LDA predicts that the (100) surface plane of tetragonal lead tin selenide (PbSn4Se5) (space group I4/mmm) (4.3 Å film) has an ionization energy of 5.02 eV.
PBE+D3(BJ) gives a slab model of the (010) surface of magnesium zinc sulfide (MgZn2S3) (about 12 Å thick ({110} on the underlying cubic axes), with Se for the outermost S) an ionization energy of 5.61 eV.
WC gives a sheet of W2Te3S (remark: doubtful) an ionization energy of 4.65 eV.
r²SCAN+rVV10+SOC predicts that a two-dimensional (2D) nanosheet of monoclinic tin platinum sulfide (SnPtS4) (space group P2/m) (3 layers) has an ionization energy of 6.24 eV.
HSE06@PBE gives polar orthorhombic ZrO2 (100) (7.9 Å film) an ionization energy of 8.53 eV.
PBEsol gives a neutral sulfur-on-molybdenum antisite defect in a sheet of molybdenum sulfide (MoS2) (under -2.4% of biaxial strain in its plane, 36-atom cell) an ionization energy of 5.47 eV.
LDA predicts that trigonal In2CS (11-20) (space group P3m1) (5.7 Å film) has an ionization energy of 5.07 eV.
PBEsol predicts that B1 PbTe (110) (11.5 Å film) has an ionization energy of 4.54 eV. As measured, PbTe (Fm-3m) has an ionisation energy of 5 eV (photoemission threshold).
PBEsol predicts that zinc blende GaAs (110) (space group F-43m) (4.1 Å film) has an ionization energy of 5.20 eV. Measurements on it find an ionisation energy of 5.47 eV ((110) face).
LDA predicts that the (001) surface plane of TiO2(B) (19.0 Å film) has an ionization energy of 7.28 eV. In the lab, TiO2 (P42/mnm) shows an ionisation energy of 7.36 eV (single crystal, (001) face, photoelectron spectroscopy).
r²SCAN+D3(BJ) predicts that a two-dimensional (2D) nanosheet of hexagonal ordered GaSe0.5S0.5 (space group P63mc) (3 layers) (remark: doubtful) has an ionization energy of 5.45 eV.
r²SCAN predicts that monoclinic ordered Mg0.4Hg0.4Zn0.2Te (010) (space group Cm) (6.8 Å film) has an ionization energy of 5.46 eV.